First-principles data

Within PBE+D3(BJ), Cl incorporated on the Br sublattice (Cl_{Br}) in SbSBr (No. 62) (substituted fraction x = 1/8) is found to have an a-axis length of 8.154 Å, a cell parameter along the b axis of 3.920 Å, a c of 9.724 Å, an average bond length at the dopant site (2 nearest neighbors) of 2.802 Å and a relative variation of the volume per atom of -0.589 %.

FeB-type TiSi (No. 62) was studied in PBE, where its formation energy from the elements equals -0.77 eV/atom. Measurements on it find a formation enthalpy of -159 kJ/mol.

Within HSE06@PBE, the (001) surface of SnS2 (Fd-3m) (10.6 Å film) is found to have a VBM depth below vacuum of 6.65 eV. When SnS2 (2H polytype, hexagonal layered, P-3m1) is measured, the ionisation energy is 6.44 eV (single crystal, (001) face, 300 K, XPS valence band and secondary electron cut-off).

Within LDA, a neutral Si monovacancy (V_{Si}) (site 1 of 4) in SnSi₄Ge₅ (No. 160) (periodic cell with 30 atoms) is found to have an electronic DOS in a window of about ±0.4 eV centered on the Fermi energy of 0.195 states/eV per atom.

ZnCdIn₄O₈ (No. 216) was studied in PBEsol, where its volumetric mass density equals 6.792 g cm⁻³, its average nearest-neighbor distance equals 2.128 Å, its a-axis length equals 9.078 Å, its mean Cd–neighbor distance (4 nearest neighbors) equals 2.165 Å and its mean Zn–neighbor distance (4 nearest neighbors) equals 2.063 Å.

Within PBE, In3Al2P5 (R3m) is found to have a harmonic mean of the directional hole effective masses of 0.253 m_0.

Cs₂Pb₂Cl₃IBr₂ (No. 25) was studied in MACE-MPA-0 (machine-learned potential), where its mean atomic volume equals 42.3 Å³/atom.

A (112̄0)-oriented surface of CuPt-ordered InGaSb₂ (9.1-Å-thick slab) was studied in PBE+D3(BJ), where its VBM depth below vacuum equals 4.56 eV.